Simulation summary

| crystal | space group | case | functional | remark | result | experimental value |
|---|---|---|---|---|---|---|
| YHf4Ru5 | P4/mmm | (110) surface, 4.6 Å film | DFT-HSE06 | - | work function 4.06 eV | - |
| Mg4IrCu3 | P4/mmm, no. 123 | neutral point defect Cu_Ir, 32-atom cell, from the pure elements | PET-OMat-S (machine-learned potential) | - | formation energy 0.68 eV | - |
| Ni5CuAl4 | P4/mmm, no. 123 | (110) facet, 8.1 Å film | DFT-r2SCAN | - | mean distance to the nearest neighbour 2.407 Å; distance between the film's outermost nuclei 6.323 Å; shortest distance between two atoms 2.328 Å | - |
| Ag7Al | P-1, no. 2 | neutral point defect V_Ag (site 4 of 4), 24-atom cell | DFT-HSE06 | - | density of states within about 0.4 eV of the Fermi level 0.245 states/eV per atom | - |
| CaScSe2 | R-3m, no. 166 | (11-20) facet, 5.9 Å film | DFT-HSE06 | - | work function 2.52 eV | - |
| Fe5Co6Si | Immm, no. 71 | neutral point defect V_Fe (site 2 of 3), 24-atom cell | DFT-r2SCAN | - | density of states within about 0.4 eV of the Fermi level 0.376 states/eV per atom; spin polarisation near the Fermi level -13.89 %; net spin moment of the cell 44.16 μB; largest spin moment on one atom 3.060 μB | - |
| TaGaOCl4 | C2, no. 5 | 2D sheet, 2 layers | HISS+SOC | - | mean electron effective mass 0.73 electron masses | - |
| HfMoN2 | Pnma, no. 62 | (010) facet, 6.0 Å film | DFT-r2SCAN | - | density of states within about 0.2 eV of the Fermi level 0.392 states/eV per atom | - |
| HfSeTe | - | 2D sheet | HSE12s | doubtful | calculated widest gap near the Fermi level 0.453 eV; calculated gap between filled and empty levels 0.453 eV | - |
| Ti2Al3 | Fmmm, no. 69 | - | DFT-r2SCAN | - | lattice constant a 4.019 Å; lattice constant b 4.020 Å; lattice constant c 19.85 Å; density 3.659 g/cm³; mean distance to the nearest neighbour 2.801 Å; mean distance from Ti to its 12 nearest neighbours 2.826 Å | - |
| Zr4AlC3 | P63/mmc, no. 194 | neutral point defect V_C (site 2 of 2), 48-atom cell, from the pure elements | SevenNet-0 (machine-learned potential) | - | formation energy 2.01 eV | - |
| LaAgCuGe2 | I-4m2, no. 119 | neutral point defect V_La, 25-atom cell, from the pure elements | DFT (LDA) | doubtful: it includes the strain energy of another functional's geometry | formation energy 4.74 eV | - |
| K2RuF6 | P-3m1, no. 164 | - | DFT-r2SCAN | - | lattice constant a 5.734 Å; lattice constant c 4.603 Å | - |
| BaCaGa2Si2 | P63/mmc | neutral Si vacancy, 36-atom cell | DFT-HSE06 | - | density of states within about 0.4 eV of the Fermi level 0.356 states/eV per atom | - |
| Sc3AlN2 | P63/mmc | As substituting for N, 1 in 16 | vdW-DF2 | doubtful: it includes the strain energy of another functional's geometry | substitution energy 4.30 eV | - |
| Mg5Ag4Cu | P4/mmm | neutral Ag vacancy (8-fold site), 40-atom cell | r²SCAN+D4 | - | density of states within about 0.4 eV of the Fermi level 0.278 states/eV per atom | - |
| CdI2 | P-3m1 | sheet, 2 layers | rVV10 | - | cleavage energy 0.28 J/m² | - |
| AlB2-type YSi2 | - | (10-11) facet, 10.4 Å film | MS-PBEl | - | calculated band gap 0.00 eV | bulk YSi2 (phase not stated): band gap = 0 eV (metallic, no gap) |
| Ga5Al3As2Sb6 | Pm, no. 6 | point defect Ge_As (next to 2 Al and 2 Ga), 1 in 4 | r²SCAN+D3(BJ) | doubtful: it includes the strain energy of another functional's geometry | substitution energy 1.24 eV | - |
| Ir2ZnAl | Fm-3m, no. 225 | (110) facet, 6.3 Å film | optB88-vdW | doubtful: it includes the strain energy of another functional's geometry | surface energy 2.30 J/m² | - |
| L12 Ni3Al | - | neutral point defect V_Al, 32-atom cell, Ni-rich | DFT-r2SCAN | - | formation energy 1.95 eV | - |
| Au2Cu2Sn | I4mm, no. 107 | neutral point defect Cu_Au (10-fold site), 25-atom cell, from the pure elements | DFT-r2SCAN | - | formation energy 0.44 eV | - |
| Hf2TiN3 | P21/m, no. 11 | point defect Zr_Hf (site 1 of 2), 25% Zr | DFT-r2SCAN | - | lattice constant a 5.453 Å; lattice constant b 3.154 Å; lattice constant c 7.705 Å; mean distance from the doped site to its 6 nearest neighbours 2.274 Å; change in volume per atom 0.599 % | - |
| CeCrS3 | Pnma | (010) surface, 5.6 Å film | DFT-PBEsol | - | mean distance to the nearest neighbour 2.366 Å; distance between the film's outermost nuclei 5.538 Å; shortest distance between two atoms 2.220 Å | - |
| Sr2AlO4 | I4/mmm, no. 139 | (001) facet, 18.7 Å film | DFT-HSE06 | - | density of states within about 0.2 eV of the Fermi level 0.766 states/eV per atom | - |
| HfAu5 | C2/m, no. 12 | (100) facet, 4.4 Å film | BEEF-vdW | - | density of states within about 0.2 eV of the Fermi level 0.469 states/eV per atom | - |
| ScSbSe3 | R3m, no. 160 | - | DFT-HSE06 | - | calculated band gap 1.26 eV | - |
| B8 AlAs | - | - | DFT-HSE06 | - | density of states within about 0.4 eV of the Fermi level 0.163 states/eV per atom | - |
| Sr2CaPd3Sb4 | C222, no. 21 | point defect Li_Pd (8-fold site), 1 in 9 | DFT-PBEsol | - | density of states within about 0.4 eV of the Fermi level 0.420 states/eV per atom | - |
| Cu4TeSe5 | Pmmn | P substituting for Se (next to 4 Cu), 1 in 20 | DFT-r2SCAN | - | lattice constant a 7.554 Å; lattice constant b 8.299 Å; lattice constant c 6.595 Å; mean distance from the doped site to its 4 nearest neighbours 2.250 Å; change in volume per atom -1.401 % | - |
| Zr2Sn2PtS10 | P-3m1 | - | HSE06+D3(BJ) | - | calculated widest gap near the Fermi level 1.324 eV; calculated gap between filled and empty levels 1.324 eV | - |
| orthorhombic SrSnO3 | Pnma, no. 62 | (001) facet, 11.4 Å film | HSE12s | - | calculated band gap 3.25 eV | bulk SrSnO3 (Pnma): band gap = 4.1 eV |